DFT results

Crystal	Symmetry	Method	Computed E_gap [eV]	measured
ZnAl2S4	R-3m	evGW0@r²SCAN	2.9	ZnAl2S4 (Fd-3m): band gap = 3.5 eV (single crystal, 300 K, optical absorption edge)